Simulation summary

rock-salt PbTe; r²SCAN+rVV10; atomic volume: 34.2 A^3/atom; vs experiment: volume 33.90 Å³/atom (diffraction)
hcp Tc [P63/mmc]; OFR2; longitudinal sound velocity: 6.64 km s⁻¹; vT: 3.48 km s⁻¹; θD: 479 K; vs experiment: longitudinal speed of sound 6220 m/s (hcp, polycrystal, 298 K), transverse speed of sound 3270 m/s (hcp, polycrystal, 298 K), Debye temperature 411 K (A3)
Li2In2SiSe6 [Cc]; HSE06+D3; calculated bandgap: 2.43 eV; vs experiment: band gap 2.54 eV (powder)
hexagonal Ni2P; revTPSS; net spin moment: 0.00 Bohr magnetons per atom
hcp Mg; PBEsol, harmonic, on the crystal relaxed again in that (remark: the same as without the splitting, since it has no polar mode); maximum Gamma-point phonon wavenumber with the LO-TO correction: 252 cm^-1
MoF5 [C2/m]; HSE06+D3 (remark: D3 may have made this false); calculated bandgap: 2.48 eV
scheelite-type BaWO4 [I41/a]; LAK; K0: 68 GPa; vs experiment: bulk modulus 57 GPa
InI [Cmcm], on the r2SCAN+rVV10 structure; RPA; energy required to separate the solid into free neutral atoms: 2.38 eV per atom; vs experiment: cohesive energy 2.35 eV per atom
cubic perovskite CsCaCl3 [Pm-3m], on the r2SCAN+rVV10 structure; QSGW; calculated bandgap: 9.77 eV
KBH4 [P42/nmc]; SCAN; ΔEf: -0.47 eV per atom; vs experiment: KBH4 (Fm-3m): formation enthalpy -227.4 kJ/mol (298 K)
SbF3 [Ama2]; r²SCAN0; calculated bandgap: 6.86 eV; vs experiment: optical gap 4.3 eV (UV-vis-NIR absorption edge)
NaBa4Sb3O12 [Im-3m]; LDA; lattice constant a: 8.186 Å; vs experiment: a = 8.221 Å (cubic)
double perovskite Sr2YNbO6; r²SCANh; ΔEf: -3.40 eV per atom
KOs2O6 [Fd-3m]; vdW-DF3-opt2; μ_spin(Os): 0.00 Bohr magnetons
half-Heusler HfPtSn; B3LYP; calculated direct gap Eg^dir: 2.80 eV
Mn3Ta2O8 [I41/a]; PBE+U; calculated bandgap: 2.88 eV
Cs2AgSbCl6 double perovskite [Fm-3m]; r²SCANh; atomic volume: 30.6 A^3/atom; vs experiment: volume 30.32 Å³/atom (213 K, diffraction)
Bi2ZnB2O7 [Pba2]; vdW-DF-cx; K0: 104 GPa
chalcopyrite ZnSiAs2; BLYP (remark: of the electrons alone, at long wavelengths); RI: 3.80; birefringence: 0.0938; vs experiment: refractive index 3.1 (experimental value quoted from a compilation)
Li2CdGeS4 [Pmn21]; B3LYP; ΔEf: -1.03 eV per atom
empressite (AgTe); r²SCAN-L; atomic volume: 27.2 A^3/atom; vs experiment: volume 25.74 Å³/atom (diffraction)
dimorphite (As4S3) [Pnma]; r²SCAN0; calculated bandgap: 3.90 eV
LiBaF3 [Pm-3m]; revPBE; atomic volume: 13.8 A^3/atom
rock-salt SrO; rev-vdW-DF2 (remark: without LO-TO splitting); highest Γ-point phonon frequency: 211 cm^-1; vs experiment: highest zone-centre phonon 227 cm⁻¹ (infrared dielectric response)
Cs2CrO4 [Pnma]; vdW-DF-cx; atomic volume: 20.9 A^3/atom; vs experiment: volume 20.71 Å³/atom (diffraction)
Ge; HSEsol; lattice constant a: 5.633 Å; vs experiment: a = 5.658 Å (diamond, single crystal, 298 K, undoped)
scheelite CaWO4; AM05 (remark: without LO-TO splitting); highest Γ-point phonon frequency: 911 cm^-1; vs experiment: highest zone-centre phonon 911 cm⁻¹ (room-temperature Raman scattering)
LiBH4 [Pnma]; BLYP (remark: it relaxed far from the starting structure); lattice constant a: 8.675 Å; unit-cell edge length b: 4.446 Å; c lattice constant: 5.896 Å
spinel CdCr2O4 [Fd-3m]; revPBE+D3 (remark: of the electrons alone, at long wavelengths); RI: 2.45; birefringence: 0.000
Mn3Si [Fm-3m]; r2SCAN; μ_spin(Mn): 3.10 Bohr magnetons; vs experiment: ordered moment 1.72 μB (DO3, for Mn, B site)
L12 Cu3Au; vdW-DF3-opt2; K0: 151 GPa; vs experiment: bulk modulus 152 GPa
CaFeSi2O6 hedenbergite; BEEF-vdW; net spin moment: 0.40 Bohr magnetons per atom